Calculated properties

Formula; Symmetry; Case; Functional; Remark; Result; expt.
La4PS3; I4/mmm; -; PBEsol; -; Debye temperature from elastic constants 324.4 K; -
Sb3Te2Se2; C2/m; S_Te center, x_S = 8.33%; optB86b-vdW; doubtful: the cells may differ in a second way, such as a distortion that only some of them made, so their differences needn't come from the stated change; density of states within about 0.4 eV of the Fermi energy 0.319 states/eV per atom; -
PbSnO3; R-3; (11-20) surface, slab thickness = 8.2 Å; LDA; -; CBM depth below vacuum 3.80 eV; -
CaNiPt3O8; R-3m; neutral O vacancy (next to 1 Ni and 2 Pt), 26-atom cell, from the pure elements; PBEsol; -; formation enthalpy 2.59 eV; -
α-Ti; P63/mmc; (10-11) surface, slab thickness = 11.0 Å; r2SCAN; -; vacuum work function 3.93 eV; Ti (P63/mmc): work function 4.33 eV
Nb3MoRu2; P4/mmm; -; PET-OMat-S (machine-learned potential); -; ΔE_f -0.18 eV atom⁻¹; -
Ta3Nb8; C2/m; Hf_Ta center (site 1 of 2), x_Hf = 16.7%; WC; -; density of states within about 0.4 eV of the Fermi energy 1.421 states/eV per atom; -
PtSSe; P-3m1; 2D sheet, N = 4 layers; HSE06+D3(BJ); -; calculated direct band gap 1.205 eV; -